{"formula": "delta-AlH3O3", "xc": "DFT-LDA", "computed energy gap [eV]": 5.50}
{"formula": "PdRu3", "sg": "Pm-3m", "xc": "GGA-PBEsol", "E_f [eV/atom]": 0.23}
{"formula": "Al3Pt2", "sg": "#164", "case": "-2.4% biaxial strain in the (0001) plane, other dimensions held", "xc": "MACE-MPA-0 (machine-learned potential)", "lowest zone-center optical phonon frequency (negative if imaginary) [cm-1]": 114.0}
{"formula": "NaLiSc2Te4", "sg": "P4/mmm", "xc": "GGA-PBE", "V/N [Å^3/atom]": 26.6}
{"formula": "AgAuNi4Sn2", "sg": "#123", "case": "+0.75% biaxial strain in the (001) plane", "xc": "GGA-PBE", "electronic DOS in a window of about ±0.2 eV centered on the Fermi energy [states/eV per atom]": 0.559, "E_strain [meV/atom]": 0.206, "mean in-plane stress (negative in compression) [GPa]": 0.266}
{"formula": "NbMo3S8", "sg": "Imm2", "case": "+2.4% biaxial strain in the (010) plane, other dimensions held", "xc": "GFN1-xTB (tight binding)", "computed energy gap [eV]": 0.00}
{"formula": "Ba5Bi3", "sg": "#193", "case": "+1% uniaxial strain along [1-100]", "xc": "PET-OMat-S (machine-learned potential)", "E_strain [meV/atom]": 0.571, "σ (uniaxial, tension positive) [GPa]": 0.399}
{"formula": "HfI2P2Sn", "sg": "#6", "xc": "rev-vdW-DF2", "electronic DOS in a window of about ±0.2 eV centered on the Fermi energy [states/eV per atom]": 0.366}
{"formula": "B6La", "sg": "#221", "case": "at 4 GPa", "xc": "DFT-LDA", "electronic DOS in a window of about ±0.2 eV centered on the Fermi energy [states/eV per atom]": 0.131}
{"formula": "Ba2O6PbZr", "sg": "#87", "case": "+1.6% biaxial strain in the (001) plane", "xc": "GGA-PBEsol", "lowest zone-center optical phonon frequency (negative if imaginary) [cm-1]": -59.43, "average high-frequency dielectric constant": 5.336, "n_avg (long-wavelength limit, mean over directions)": 2.310, "extraordinary minus ordinary refractive index": 0.028}
{"formula": "GePd3SnZn3", "sg": "#6", "xc": "GGA-PBEsol", "a-axis length [Å]": 4.722, "unit-cell edge length b [Å]": 4.469, "unit cell dimension c [Å]": 5.790, "mass per unit volume [g/cm3]": 9.609, "average nearest-neighbor distance [Å]": 2.655, "conventional-cell β [degrees]": 91.57}
{"formula": "Ba2NbNdO6", "sg": "#12", "xc": "GGA-PBEsol", "largest single-site spin moment (m_max) [μ_B]": 2.789}
{"formula": "Al4In2NP5", "sg": "#8", "case": "+1.5% uniaxial strain along [100]", "xc": "AM05", "computed energy gap [eV]": 0.00}
{"formula": "As2Cu4K", "sg": "#166", "case": "+3% biaxial strain in the (0001) plane", "xc": "PW91", "electronic DOS in a window of about ±0.2 eV centered on the Fermi energy [states/eV per atom]": 0.341, "E_strain [meV/atom]": 17.71, "mean in-plane stress (negative in compression) [GPa]": 4.800}
{"formula": "MoS2", "case": "2D sheet, -1% uniaxial strain along a shortest lattice vector", "xc": "GGA-PBE", "IP [eV]": 5.94}
{"formula": "RbKAg2", "sg": "Fm-3m", "case": "at 2 GPa", "xc": "GGA-PBE", "V/N [Å^3/atom]": 32.7}
{"formula": "BiNaSTe", "sg": "#25", "xc": "GGA-PBE", "computed energy gap [eV]": 0.00}
{"formula": "ordered SnSe1.25S0.75", "sg": "#8", "case": "+1% biaxial strain in the (010) plane", "xc": "r²SCAN", "E_strain [meV/atom]": 1.212, "mean in-plane stress (negative in compression) [GPa]": 0.820}
{"formula": "B20 OsSi", "case": "+2% biaxial strain in the (111) plane", "observed": "unstrained OsSi (P213): band gap 0.34 eV (direct)", "xc": "B3LYP", "computed energy gap [eV]": 1.50}
{"formula": "Cl2Mg", "case": "2D sheet", "xc": "r²SCAN", "E_vac − E_CBM [eV]": 1.62}
{"formula": "face-centered cubic Ni", "case": "spins alternating (001) planes", "observed": "Ni (Fm-3m): saturation moment per atom 0.604 μB (extrapolated to 0 K)", "xc": "optB88-vdW", "net magnetic moment μ [μB per atom]": 0.00}
{"formula": "CLi4O6Zr", "sg": "#5", "case": "on the lattice of Li4TiCO6", "xc": "r²SCAN", "electron effective mass m* [m_0]": 1.58}
{"formula": "Pt2Si", "sg": "#139", "case": "+3.6% biaxial strain in the (110) plane", "observed": "unstrained Pt2Si (I4/mmm): volume 15.49 Å³/atom (diffraction)", "xc": "GGA-PBEsol", "V/N [Å^3/atom]": 16.1}
{"formula": "hexagonal diamond Si", "sg": "#194", "case": "+4.5% biaxial strain in the (0001) plane", "xc": "optB86b-vdW", "lowest zone-center optical phonon frequency (negative if imaginary) [cm-1]": 96.92}
{"formula": "Ba2NbScSe6", "sg": "#225", "xc": "r²SCAN", "V/N [Å^3/atom]": 27.7}
{"formula": "O6Si2Ti", "sg": "#5", "case": "+0.75% biaxial strain in the (001) plane", "xc": "GGA-PBE", "a-axis length [Å]": 9.551, "unit-cell edge length b [Å]": 5.097, "unit cell dimension c [Å]": 5.759, "mass per unit volume [g/cm3]": 2.370, "average nearest-neighbor distance [Å]": 1.654, "minimum first-shell distance around O [Å]": 1.631}
{"formula": "tetragonal Ruddlesden–Popper La4Ni3O10", "xc": "GGA-PBE", "remark": "doubtful", "net magnetic moment μ [μB per atom]": 0.00}
{"formula": "HgMg2Te6Zn3", "sg": "#156", "xc": "GLLB-SC", "computed energy gap [eV]": 1.16}
{"formula": "PtS", "sg": "#131", "case": "-0.75% biaxial strain in the (001) plane", "observed": "unstrained PtS (P42/mmc): volume 18.36 Å³/atom (diffraction)", "xc": "PET-MAD-S 1.6 (machine-learned potential)", "V/N [Å^3/atom]": 18.5}
{"formula": "GeO4Ti", "sg": "#31", "xc": "GGA-PBE", "electron effective mass m* [m_0]": 0.58}
{"formula": "Ba3O9SnTi2", "sg": "#123", "case": "at 12 GPa", "xc": "GGA-PBE", "remark": "doubtful", "harmonic mean of the directional hole effective masses [m_0]": 1.148}
{"formula": "NbS4V", "sg": "#65", "case": "at 2 GPa", "xc": "DFT-LDA", "electronic DOS in a window of about ±0.2 eV centered on the Fermi energy [states/eV per atom]": 0.622}